DFT results

Formula  Symmetry  Theory  Rigidity modulus [GPa]  Elastic modulus (E) [GPa]  experiment
CuFe3O6  Ia-3  r2SCAN+U  78  207  -
ZnWN2  P3m1  r2SCAN  84  229  -
MgFe2O4  R-3m  r2SCAN  44  117  MgFe2O4 (alloy, Fd-3m): shear modulus 80.1 GPa (ultrasonics at 300 MPa)
ScCuZnP2  P3m1  r2SCAN  61  154  -
Cr5AlC4  P63/mmc  PBEsol  111  279  -
Mn3Ni2Si  Fd-3m  r2SCAN  90  221  -
NiMnO3  P-1  r2SCAN  89  228  -
IrV2O6  C2/m  r2SCAN  96  253  -